First-principles data

Calculations on SnSeTe(110) surface [C2/m, #12] (7.6-Å-thick slab) with HSE (remark: doubtful: it includes the strain energy of another functional's geometry) yield a surface energy of 0.21 J/m2.
Calculations on YMn₂Ge₂ [Fmmm, #69] with GGA-PBEsol yield an atomic volume of 16.1 A^3/atom.
With r²SCAN, we obtain for RhPdZnAl(110) surface [P4mm, #99] (8.5-Å-thick slab) a nearest-neighbor distance averaged over all atoms of 2.537 Å, a vertical distance between the film's topmost and bottommost nuclei of 6.559 Å and a min. internuclear distance of 2.465 Å.
With r²SCAN, we obtain for BaCaO₂ [Pnma, #62] a formation energy from the elements of -2.93 eV per atom.
Calculations on substitutional As on the Se site (next to 4 La and 1 Se) in LaSe₂ (lanthanum diselenide) [C2/m, #12] (site fraction 1/16) with PBEsol+D3(BJ) (remark: doubtful: the moment doesn't fit the electron count, so bands are partly filled on this k-mesh) yield a total magnetic moment per cell of 0.852 Bohr magnetons and a maximum atom-resolved spin moment of 0.353 Bohr magnetons.
Calculations on Al₈C₂S₃O₅ [P1, #1] with HSE yield a computed bandgap of 3.65 eV.
With r²SCAN+D3(BJ), we obtain for substitutional In on the Hf site in CdI2-type hafnium diselenide (5.56% In doping) a computed maximum gap around the Fermi energy of 0.802 eV and a computed gap between the highest occupied and lowest unoccupied levels of 0.000 eV. When undoped HfSe2 (P-3m1) is measured, the band gap is 1.1 eV.
With GGA-PBEsol, we obtain for Ra2AsI [R-3m] (remark: without LO-TO splitting) a maximum zone-center phonon frequency (no LO-TO splitting) of 127 cm-1.
With MACE-MPA-0 (machine-learned potential), we obtain for substitutional Ni on the Ag site in LaAgCdP₂ [P3m1, #156] (site fraction 1/9) a ΔE_sub of -0.09 eV.
With GGA-PBEsol, we obtain for Cd4ZnS4Te [R3m] an elastic stiffness constant C44 of 13.69 GPa, a ν_VRH of 0.366, a longitudinal wave velocity of the polycrystalline aggregate of 3.956 km/s, a polycrystalline shear wave velocity of 1.817 km/s and a Debye temperature from elastic constants of 207.7 K.
With evGW0@r²SCAN, we obtain for α-bismuth monoiodide a computed maximum gap around the Fermi energy of 1.409 eV and a computed gap between the highest occupied and lowest unoccupied levels of 1.409 eV. In the lab, BiI (C2/m) shows a band gap of 0.17 eV (roughly, a direct gap, at 80 K, by angle-resolved photoemission, on a single crystal).
Calculations on CdHgSSe [Cm, #8] with HSE yield a computed bandgap of 0.82 eV.
Calculations on BiSbIn₆S₁₂ [Pm, #6] with r²SCAN yield a density ρ of 4.858 g/cm³, a nearest-neighbor distance averaged over all atoms of 2.529 Å, a cell parameter a of 10.79 Å, a b lattice parameter of 3.885 Å, a c of 12.63 Å and an angle between the a and c axes of the conventional cell of 114.9 degrees.
With r²SCAN+D3(BJ), we obtain for the (100) surface of RbNa2TaSe4 [I-42m] (15.1 Å film) a surface energy of 0.31 J/m2.
Calculations on Mo₈Ru(110) surface [I4/mmm, #139] (13.2-Å-thick slab) with WC yield an E_vac − E_F of 4.55 eV.
Calculations on ThCuPO [P4/nmm, #129] with GGA-PBEsol yield a formation energy from the elements of -2.07 eV per atom.
With vdW-DF3-opt2, we obtain for Mg₂LaPd₂ [I4/mmm, #139] (remark: doubtful: it includes the strain energy of another functional's geometry) a formation energy from the elements of -0.66 eV per atom.
With HSE, we obtain for RbRuF₆ (rubidium hexafluororuthenate(V)) [R-3m, #166] a cell parameter a of 7.849 Å, a c of 7.813 Å, a density ρ of 3.591 g/cm³, a nearest-neighbor distance averaged over all atoms of 2.003 Å and a min. internuclear distance of 1.854 Å.
With r²SCAN, we obtain for Mg3Pt4Zn [Fmmm] an atomic volume of 15.1 A^3/atom.
Calculations on a (110) thin film of CaPdBi (approximately 7 Å thick, with La on the outermost Ca sites) with WC yield a density of states N(E) averaged over approximately E_F ± 0.2 eV of 0.680 states/eV per atom.
With HSE, we obtain for TiNbCN(110) surface [I4₁md, #109] (7.7-Å-thick slab) a density of states N(E) averaged over approximately E_F ± 0.2 eV of 0.237 states/eV per atom.
With GGA-PBEsol, we obtain for the (010) surface of ZrTiPt2Si2 [Pmc21] (14.9 Å film) a density of states N(E) averaged over approximately E_F ± 0.2 eV of 0.593 states/eV per atom.
Calculations on a neutral Bi vacancy in BiSb2Te4 [R-3m] (28-atom cell) with vdW-DF2 yield a density of states N(E) averaged over approximately E_F ± 0.4 eV of 0.232 states/eV per atom.
Calculations on LaPdAgAl₂ [Cmme, #67] with r²SCAN yield a density of states N(E) averaged over approximately E_F ± 0.4 eV of 0.622 states/eV per atom.
Calculations on the (11-20) surface of HfZr2N [R-3m] (4.8 Å film) with PET-OMat-S (machine-learned potential) yield a surface energy of 1.77 J/m2.
Calculations on a neutral O vacancy (site 1 of 3) in Sc5CO5 [C2/m] (33-atom cell, from the pure elements) with r²SCAN+D3(BJ) (remark: doubtful: it includes the strain energy of another functional's geometry) yield an E_form of 7.37 eV.
Calculations on CoGe₂ (cobalt digermanide) [I4/mcm, #140] with LDA yield a density of states N(E) averaged over approximately E_F ± 0.2 eV of 0.431 states/eV per atom.
Calculations on Bi₂Pd(110) surface [Fm-3m, #225] (9.5-Å-thick slab) with HSE yield an E_vac − E_F of 4.19 eV.
With r²SCAN+SOC, we obtain for Ba₂Pd₆AlSb(11-20) surface [R-3m, #166] (6.8-Å-thick slab) (remark: doubtful: it includes the strain energy of another functional's geometry) a surface energy of 0.83 J/m2.
Calculations on VMoTaO₆(001) surface [P-42₁m, #113] (17.1-Å-thick slab) with r²SCAN yield an E_vac − E_F of 4.33 eV.
Calculations on VIr₂(101) surface [I4₁/amd, #141] (11.2-Å-thick slab) with LDA yield a density of states N(E) averaged over approximately E_F ± 0.2 eV of 0.971 states/eV per atom and a maximum atom-resolved spin moment of 0.018 Bohr magnetons.
Calculations on B substituting for S (site 3 of 3) in Sc6GeS5 [C2/m] (1 in 20) with GGA-PBEsol yield a density of states N(E) averaged over approximately E_F ± 0.4 eV of 0.388 states/eV per atom.